DFT (PBEsol) gives trigonal CdBeSeTe (space group P3m1) a stiffness matrix element C33 of 124.1 GPa, a stiffness matrix element C44 of 19.13 GPa, a Voigt-Reuss-Hill Poisson ratio ν_VRH of 0.321, an aggregate compressional wave velocity VP of 3.765 km s⁻¹, a polycrystalline transverse sound velocity of 1.933 km s⁻¹ and a Debye temperature ΘD from the average sound velocity of 220.5 K.
DFT (r2SCAN) predicts that AuCu3-type YIn₃ (-4.5% biaxial strain in the (001) plane, other dimensions held) (remark: doubtful) has an average Fermi velocity of 6.882 10⁵ m/s.
PET-OMAD-S (machine-learned potential) gives rhombohedral TlBiS₂ (space group R3̄m) a modulus of rigidity (Hill average) of 21.75 GPa, a modulus of elasticity (Hill average) of 55.84 GPa, a stiffness matrix element C11 of 77.82 GPa, a stiffness matrix element C12 of 23.85 GPa, a stiffness matrix element C13 of 31.89 GPa and a stiffness matrix element C33 of 57.88 GPa.
In experiments on AuCu (P4/mmm) at ambient pressure, the volume is 14.39 Å³/atom (diffraction). EAM (force field) gives L10 AuCu (space group P4/mmm) (at 3 GPa) (remark: doubtful: it relaxed to a cell whose proportions differ from the given one's by over 8%) a V/N of 13.9 Å³/atom.
DFT (PBE) gives rhombohedral LiO₃Br (space group R3m) an effective mass of electrons of 0.84 m_0.
DFT (PBEsol) gives rock-salt YAs (space group Fm-3m) an electron-phonon coupling parameter of 0.107 and a conduction-electron mean free path at 300 K of 29.25 nm.
DFT (PBEsol) gives trigonal SiC (space group P3m1) (-2% uniaxial strain along [1-100]) an avg. transverse strain εT of 0.301 %.
DFT-LDA predicts that Ti₂AlN MAX phase (+1% biaxial strain in the (0001) plane) has a V/N of 12.7 Å³/atom.